When 3R-WS2 (space group R3m, rhombohedral) is calculated with DFT-LDA, the hole mass (harmonic mean over directions) is 0.637 m_e. Experiment gives WS2 (single-layer 2H, P63/mmc) a hole mass of 0.45 m_e (monolayer, doped, 85 K, ARPES).
We ran GGA-PBEsol on MnCdS2 (space group P3m1, trigonal) (with the lattice vectors of CdZnS2) and found that its largest spin moment on one atom is 4.252 μB.